DFT results

CdMg3ZnO5 [P1] / r2SCAN meta-GGA / E_onset (α = 10 μm⁻¹) 3.553 eV / reflectivity at 589 nm 10.64 % / refractive index at 589 nm 1.968 / 589 nm extinction coefficient 0.001 / refractive index at 193 nm 1.974 / 193 nm extinction coefficient 0.308
MgMn2Rh3 [P4/mmm], (1 1 0) surface, 8.5 Å film / r2SCAN meta-GGA / average nearest-neighbor distance 2.580 Å / film thickness (nucleus to nucleus) 6.809 Å / shortest interatomic distance d_min 2.512 Å
In2ScY2 [P4/mbm] / HSE06 hybrid DFT / D(E) averaged from about 0.2 eV below to about 0.2 eV above E_F 0.565 states/eV per atom
CaNi2O8P2 [R-3], neutral v_O (1-fold site), 52-atom cell / r2SCAN meta-GGA / total magnetization of the cell 0.000 μB / maximum local spin moment 1.701 μB
MgCd5Ga2 [Amm2] / DFT (PBEsol) / formation energy from the elements 0.01 eV/atom
BrHIY [P-3m1], 2D form, 3 layers / DFT-LDA / theoretical E_g (direct) 3.250 eV
CuRh5Y6 [Cmmm], (0 1 0) surface, 21.5 Å film / HSE06 hybrid DFT / D(E) averaged from about 0.2 eV below to about 0.2 eV above E_F 0.442 states/eV per atom
beta-O2Pt [Pnnm] / TASK / theoretical energy band gap 0.86 eV; vs measured: O2Pt (P-3m1): band gap 1.3 eV (film, optical)
Ga2Te5 [I4/m], Cd_Te (4-fold site), 1 in 20 / HSEsol / theoretical largest E_g near the Fermi energy 1.499 eV / theoretical energy of the lowest unoccupied state relative to the highest occupied state 1.499 eV; vs measured: Ga2Te5 (I4/m): smallest direct gap 1.36 eV (film, optical absorption corrected for scattering)
Au4Hf2Sn4Zr [Fmm2], Bi_Sn (site 1 of 2), 1 in 12 / DFT (PBEsol) / energy of substitution 1.02 eV
Ca2Pd6Sb [C2/m] / DFT-LDA / D(E) averaged from about 0.2 eV below to about 0.2 eV above E_F 0.474 states/eV per atom
AsCa3P2 [P-62m] / r2SCAN meta-GGA / cell parameter a 7.724 Å / lattice constant c 5.781 Å
Co3PtCu3 [R3m] / MACE-MPA-0 (machine-learned potential) / lowest q = 0 optical phonon frequency ν_opt (minus sign if imaginary) 43.09 cm⁻¹
In2PdY6 [P-62m], neutral B_i, 27-atom cell / HSE06 hybrid DFT / D(E) averaged from about 0.4 eV below to about 0.4 eV above E_F 0.876 states/eV per atom
Nb5Si3 [I4/mcm], Sc_Nb (site 3 of 3), 10% Sc / r2SCAN meta-GGA / D(E) averaged from about 0.4 eV below to about 0.4 eV above E_F 0.355 states/eV per atom
Rb2VF2Cl4 [C2/m] / r2SCAN+D3(BJ)-ATM / theoretical energy band gap 1.08 eV
CGaTa2 MAX phase [P63/mmc], Mo_Ta, 1 in 16 / vdW-DF3-opt1 (remark: doubtful: it includes the strain energy of another functional's geometry) / energy of substitution 0.80 eV
AlHPRb [P63mc], (11-20) surface, 7.9 Å film / HSE06 hybrid DFT / theoretical E_g (direct) 2.571 eV
Al4CaPt [Cmcm], (1 1 0) surface, 12.1 Å film / r2SCAN meta-GGA / average nearest-neighbor distance 2.623 Å / film thickness (nucleus to nucleus) 11.22 Å / shortest interatomic distance d_min 2.433 Å
B2Mg2Rh5V [P4/mbm], Ti_V, 1 in 4 / HSE06 hybrid DFT / D(E) averaged from about 0.4 eV below to about 0.4 eV above E_F 0.205 states/eV per atom / degree of spin polarisation around E_F 7.67 % / maximum local spin moment 1.353 μB
Hf3Nb3TiC7 [Cm], neutral Hf vacancy (site 3 of 3), 42-atom cell, from the pure elements / MACE-MPA-0 (machine-learned potential) / ΔE_f 7.04 eV
wurtz-kesterite Ag2S4SiZn, As_S (site 2 of 4), 1 in 16 / OFR2 (remark: doubtful: it includes the strain energy of another functional's geometry) / energy of substitution 1.92 eV
HfSn2Se6 [R-3] / rVV10 / D(E) averaged from about 0.4 eV below to about 0.4 eV above E_F 0.378 states/eV per atom
Ag2Al5 [I4/mmm], neutral v_Al (next to 8 Ag and 4 Al), 35-atom cell / MS-B86bl (remark: doubtful) / D(E) averaged from about 0.4 eV below to about 0.4 eV above E_F 0.320 states/eV per atom
Mg2O8STe [P-4m2] / SevenNet-l3i5 (machine-learned potential) / V/N 23.5 Å^3/atom
In5Ga2P2As5 [Imm2], neutral As-on-In antisite (next to 3 As and 1 P), 28-atom cell, from the pure elements / SevenNet-l3i5+D3(BJ) (machine-learned potential) / ΔE_f 1.15 eV
Hf3Pd5 [P4/mmm], Ni_Pd (site 2 of 3), 1 in 20 / DFT (PBEsol) / D(E) averaged from about 0.4 eV below to about 0.4 eV above E_F 0.531 states/eV per atom
AuCoF6, 2D form / r2SCAN meta-GGA / maximum local spin moment 2.996 μB
LaPd3In2 [P63/mmc] / r2SCAN meta-GGA / D(E) averaged from about 0.4 eV below to about 0.4 eV above E_F 0.517 states/eV per atom
AlAsGaSb [Pmm2], (0 1 0) surface, 6.3 Å film / HSE06 hybrid DFT / average nearest-neighbor distance 2.533 Å / film thickness (nucleus to nucleus) 4.842 Å / shortest interatomic distance d_min 2.455 Å
Al3In2Sb5 [I-4m2] / DFT-LDA (remark: doubtful: it includes the strain energy of another functional's geometry) / formation energy from the elements -0.11 eV/atom
Pt5RhTa6 [Immm] / HSE06 hybrid DFT / D(E) averaged from about 0.4 eV below to about 0.4 eV above E_F 0.435 states/eV per atom